According to DFT-r2SCAN, GdPtGa2 intermetallic in #63 has a volume of 18.6 Å3/atom. According to DFT-r2SCAN, Ca3Al2O6 (calcium aluminum oxide) in #148 has a volume of 13.7 Å3/atom. In experiments on Ca3Al2O6 (Pm-3m), the volume is 13.43 Å³/atom (diffraction). At the r2SCAN0 level, Sr24Hf5SbO36 in #147 shows a volume of 15.5 Å3/atom. At the r2SCAN+rVV10 level, Rb2ZnO2 (rubidium zinc oxide) in #72 shows a volume of 18.4 Å3/atom. In experiments on Rb2ZnO2 (P21/c), the volume is 21.15 Å³/atom (diffraction).